Formula & Space group & System & Method & Remark & Result & measured \\
\hline
monoclinic Ag$_{2}$Sb$_{2}$MnSe$_{6}$ & C2/m & - & DFT (r2SCAN) & - & magnetic moment per atom 0.4 μB/atom & - \\
ZrTiPd2 & P4/mmm & -1% biaxial strain in the (001) plane & LAK & - & N(E) within ~0.2 eV of E$_{F}$ 0.828 states/eV per atom; average electron speed at the Fermi level 4.068 10⁵ m/s; ΔE vs. the undeformed cell 1.991 meV per atom; ⟨σ$_{∥}$⟩ (tension positive) -1.864 GPa & - \\
KCl & - & - & GW (G0W0 from PBE) & - & calculated bandgap 8.1 eV & band gap = 8.4 eV (rocksalt) \\
Ba2SrIrSe6 & Fm-3m & - & BLYP & - & N(E) within ~0.2 eV of E$_{F}$ 1.397 states/eV per atom & - \\
MoPt3Cu2 & P4/mmm & +1% biaxial strain in the (001) plane & DFT (r2SCAN) & - & strain perpendicular to the (001) plane -1.387 % & - \\
tetragonal LiHgPS$_{4}$ & I$\bar{4}$ & - & PET-MAD-S 1.6+D3(BJ) (machine-learned potential) & - & enthalpy of formation -0.7 eV atom⁻¹ & - \\
orthorhombic CBr$_{2}$Se$_{4}$ & Pna2$_{1}$ & at 0.5 GPa & rVV10 & - & minimum optical phonon frequency ω$_{min}$ at the Γ point (imaginary modes negative) 17.44 1/cm & - \\
rhombohedral Lu$_{2}$CS & R$\bar{3}$m & - & DFT (LDA) & - & N(E) within ~0.2 eV of E$_{F}$ 0.074 states/eV per atom & - \\
orthorhombic GdY$_{2}$Zn$_{6}$Al$_{6}$ & Fmmm & - & DFT-PBEsol & - & magnetic moment per atom 0.5 μB/atom & - \\
LuTi3C3 & Cc & - & DFT-PBEsol & - & N(E) within ~0.4 eV of E$_{F}$ 0.566 states/eV per atom & - \\
rhombohedral MgTiO$_{3}$ & R$\bar{3}$c & - & SevenNet-l3i5 (machine-learned potential) & - & volume per atom 11 Å³ per atom & MgTiO3 (R-3): volume = 10.25 Å³/atom (diffraction) \\
In5Ga3Se7S & P3m1 & - & optB88-vdW & - & calculated bandgap 0.6 eV & - \\
Cd2Hg2SSe3 & P3m1 & - & Stillinger-Weber (force field) & - & minimum optical phonon frequency ω$_{min}$ at the Γ point (imaginary modes negative) 37.38 1/cm & - \\
rhombohedral Rb$_{2}$KCu$_{3}$Sb$_{2}$ & R$\bar{3}$m & - & DFT-PBEsol & - & volume per atom 29 Å³ per atom & - \\
rhombohedral ScCr$_{2}$AlO$_{6}$ & R3 & +0.8% [0001] uniaxial strain & PBEsol+SOC & - & magnetic moment per atom 0.6 μB/atom & - \\
trigonal CsNiRhCl$_{6}$ & P$\bar{3}$1m & - & MACE-MPA-0 (machine-learned potential) & - & volume per atom 31 Å³ per atom & - \\
rhombohedral RbClF$_{6}$ & R$\bar{3}$m & - & SevenNet-0 (machine-learned potential) & doubtful: it relaxed to a cell whose proportions differ from the given one's by over 8% & C44 0.77 GPa; VRH Poisson's ratio 0.393; polycrystalline P-wave velocity 2.160 km/s; transverse acoustic velocity v$_{T}$ in polycrystalline form 0.908 km/s; elastic-constant Debye temperature T$_{D}$ 115.5 K & - \\
PtZn7Ag & Fmm2 & - & MS1 & - & calculated bandgap 0.0 eV & - \\
orthorhombic VPtGa & Cmcm & - & HSE12s & - & calculated bandgap 0.0 eV & - \\
tetragonal MoCo$_{4}$Ga$_{3}$ & I4/mmm & - & mBEEF & - & N(E) within ~0.2 eV of E$_{F}$ 0.359 states/eV per atom; spin polarisation in the vicinity of the Fermi level 51.44 %; largest local magnetic moment (spin contribution) 0.927 μ_B & - \\
tetragonal GaBSi$_{4}$As$_{2}$ & I$\bar{4}$ & - & WC & - & N(E) within ~0.2 eV of E$_{F}$ 0.037 states/eV per atom & - \\
tetragonal Co$_{8}$Sn & I4/mmm & spin-restricted & MGGAC & - & N(E) within ~0.4 eV of E$_{F}$ 1.869 states/eV per atom & - \\
AlBiRu₃Y & P-6m2, no. 187 & - & PET-OMat-S (machine-learned potential) & - & minimum optical phonon frequency ω$_{min}$ at the Γ point (imaginary modes negative) -72.82 1/cm & - \\
HgBe3S3Te & R3m & - & DFT (LDA) & - & N(E) within ~0.2 eV of E$_{F}$ 0.225 states/eV per atom & - \\